DFT results

mBJ gives tetragonal Cd$_2$TeSe [P$\bar{4}$m2] (-3.6% biaxial strain in (110), no Poisson relaxation) a hole mass (harmonic mean over directions) of 0.349 m_e.
DFT-PBEsol predicts that monoclinic CrTiCN [Cm] has a density of states within about 0.4 eV of the Fermi level of 0.401 states/eV per atom and a largest spin moment on one atom of 1.491 μB.
DFT-HSE06 gives tetragonal Pb$_2$TeS [P4/mmm] (shear strain of +3.6% between the [110] and [001] directions) a calculated smallest direct gap of 0.552 eV.
PET-OMat-S (machine-learned potential) gives rhombohedral CsAgH$_2$ [R$\bar{3}$m] a volume of 17.9 Å³ per atom.
PET-OMAD-S (machine-learned potential) predicts that rhombohedral Al$_2$PSb [R3m] ((11$\bar{2}$0) in-plane biaxial strain of -0.8%) (remark: without LO-TO splitting) has a highest zone-center phonon frequency of 417 cm⁻¹.
PET-OMat-S (machine-learned potential) gives Cd5Hg3Te8 [Pm] (Pm order with 46% unlike pairs) a volume of 36.6 Å³ per atom.
DFT-PBE predicts that Rb5CuSe3 [P-62m] has a lowest optical phonon at the zone centre (negative if imaginary) of 24.89 cm⁻¹.
DFT-PBEsol predicts that B20 cobalt monogermanide (2 GPa) has a volume of 11.8 Å³ per atom.
DFT-HSE06 predicts that Lu2PCl2Br [P2/m] has a calculated smallest direct gap of 2.748 eV.
DFT-r2SCAN gives Sn2SeTe [P4/mmm] (+2.25% biaxial strain in the (100) plane) a lattice constant c of 6.357 Å, a density of 5.990 g/cm³, a mean distance to the nearest neighbour of 3.113 Å, a shortest distance from Sn to its first shell of neighbours of 3.113 Å, a longest distance from Sn to its first shell of neighbours of 3.178 Å and a strain normal to the (100) plane of -1.527 %.
DFT-PBEsol predicts that rhombohedral LaBi$_2$FeO$_6$ [R3] has a volume of 14.7 Å³ per atom.
RPBE predicts that tetragonal RbLaZr$_2$O$_6$ [P4/mmm] has a formation energy of -3.20 eV per atom.
PW91 predicts that simple cubic elemental bismuth [Pm$\bar{3}$m] has a density of states within about 0.2 eV of the Fermi level of 0.535 states/eV per atom and a mean Fermi velocity of 17.14 10⁵ m/s.
optB86b-vdW predicts that B32 LiIn has a density of states within about 0.2 eV of the Fermi level of 0.235 states/eV per atom and a mean Fermi velocity of 6.022 10⁵ m/s.
RPBE predicts that monoclinic TaWMo$_2$ [P2/m] ((001) in-plane biaxial strain of +2%) has a density of states within about 0.2 eV of the Fermi level of 0.438 states/eV per atom, a mean Fermi velocity of 6.972 10⁵ m/s, an energy relative to the unstrained cell of 15.27 meV/atom and a mean in-plane stress, positive in tension of 7.571 GPa.
PET-OMat-S (machine-learned potential) predicts that rhombohedral TiTa$_2$Nb$_2$N$_5$ [R3m] has an elastic constant C44 of 153.6 GPa.
vdW-DF-C09 predicts that Mo3WS8 [Pmm2] has a volume of 17.3 Å³ per atom.
PET-OMAD-S (machine-learned potential) predicts that monoclinic Zr$_6$GaAl$_5$ [C2/m] (remark: without LO-TO splitting) has a highest zone-center phonon frequency of 306 cm⁻¹.
DFT-r2SCAN gives Li3ZnSn [R3m] (+3.6% uniaxial strain along [0001]) a density of states within about 0.2 eV of the Fermi level of 0.206 states/eV per atom.
EAM (force field) gives tetragonal Ti$_2$AlCu [P4/mmm] a volume of 16.0 Å³ per atom.
DFT (LDA) predicts that tetragonal KMgSb [P4/nmm] ((110) in-plane biaxial strain of -4.5%) (remark: doubtful) has a static dielectric constant of 11.7.
DFT-PBEsol gives cubic iron monoaluminide [Pm$\bar{3}$m] (+2% strain applied along the [001] axis) (remark: without LO-TO splitting) a highest zone-center phonon frequency of 359 cm⁻¹.
DFT-PBEsol gives orthorhombic In$_6$P$_5$As [C222] ((001) in-plane biaxial strain of -1.2%) a volume of 25.6 Å³ per atom.
DFT-PBEsol gives lacunar spinel Mo$_4$AlS$_8$ [F$\bar{4}$3m] ((001) in-plane biaxial strain of +0.75%) a volume of 17.5 Å³ per atom. In the lab, unstrained Mo4AlS8 (F-43m) shows a volume of 17.65 Å³/atom (diffraction).
rev-vdW-DF2 predicts that alpha-germanium(II) sulfide ((100) in-plane biaxial strain of +1%) has an energy relative to the unstrained cell of 1.227 meV/atom and a mean in-plane stress, positive in tension of 0.963 GPa.
DFT-PBEsol predicts that a 2D slab of cuprous bromide has an ionization potential of 5.22 eV.
rigid-ion Morse (force field) gives SnSiO4 [R-3m] a shear modulus (Hill average) of 26.58 GPa, a Young's modulus (Hill average) of 72.72 GPa, an elastic constant C11 of 125.4 GPa, an elastic constant C12 of 59.47 GPa, an elastic constant C13 of 70.15 GPa and an elastic constant C33 of 202.3 GPa.
HSE06@PBE predicts that monoclinic HfGeSi$_4$N$_8$ [Pm] ((001) in-plane biaxial strain of +1.2%) has a calculated band gap of 4.33 eV.
DFT-r2SCAN predicts that orthorhombic BaHfTi$_2$O$_7$ [Imma] (16 GPa) has a hole mass (harmonic mean over directions) of 0.758 m_e.
MS2 predicts that rhombohedral Sc$_2$LaAlO$_6$ [R3] (cell parameters taken from Sc$_2$InAlO$_6$) has a mean electron effective mass of 2.29 electron masses.
DFT (LDA) predicts that trigonal ZrMo$_3$C$_2$N$_2$ [P$\bar{3}$m1] ((11$\bar{2}$0) in-plane biaxial strain of +1%) has a density of states within about 0.2 eV of the Fermi level of 0.382 states/eV per atom.
DFT-PBE predicts that monoclinic AuIn$_2$Sn$_2$ [C2/c] (+2.4% strain applied along the [001] axis) has a density of states within about 0.2 eV of the Fermi level of 0.479 states/eV per atom and a uniaxial stress, positive in tension of 0.923 GPa.